According to r²SCAN+rVV10, La2NiVO6 (space group R-3) (under an applied pressure of 1.5 GPa) has a highest spin moment of any atom of 1.637 μ_B. At the HSE06 level, KUCuS3 (space group Cmcm) shows a highest spin moment of any atom of 1.869 μ_B. According to r²SCANh, GdCuOSe (space group P4/nmm) has a highest spin moment of any atom of 6.779 μ_B. At the AK13 level, SrCaFeN2 (space group C2/m) (under uniaxial strain of -1.5% in the [100] direction) shows a highest spin moment of any atom of 3.048 μ_B. At the HSE06 level, Cu2CoSiTe4 (space group I-42m) (remark: not the ground state) shows a highest spin moment of any atom of 2.479 μ_B. At the LDA level, Cr4PdAlS8 (space group F-43m) (spins up-up-down-down) shows a highest spin moment of any atom of 2.317 μ_B and an energy relative to the ferromagnetically initialized state of 35.83 meV per Cr atom. According to HSE06, cubic perovskite thallium manganese trifluoride has a highest spin moment of any atom of 4.619 μ_B. Experiment gives it an ordered moment of 4.9 μB (cubic perovskite, for Mn, 4.2 K, neutron diffraction). According to LDA+U+SOC, Mn3WO6 (space group R-3) (uniaxial ε_[11-20] = -1.5%, ε⊥ = 0) (remark: not the ground state) has a highest spin moment of any atom of 4.549 μ_B and a magnitude of the largest atomic orbital magnetic moment of 0.020 μ_B. As measured, unstrained Mn3WO6 (Ni3TeO6-type, R3) has an ordered moment of 4.4 μB (for Mn, 5 K, neutron powder diffraction). At the r2SCAN level, MnTiF6 (space group P-1) (-1% biaxial strain in the (010) plane) shows a highest spin moment of any atom of 4.383 μ_B, an energy relative to the unstrained structure of 0.454 meV per atom and a mean in-plane stress (negative in compression) of -0.550 GPa. According to LDA, C5H10N2NiO8 (space group P-1) (under an applied pressure of 2 GPa) has a highest spin moment of any atom of 1.546 μ_B. According to BEEF-vdW, Rb2MnH4 (space group I4/mmm) (fixed Rb2MgH4 cell) has a highest spin moment of any atom of 4.395 μ_B. At the PBEsol level, MgVF5 (space group C2/c) shows a highest spin moment of any atom of 1.862 μ_B.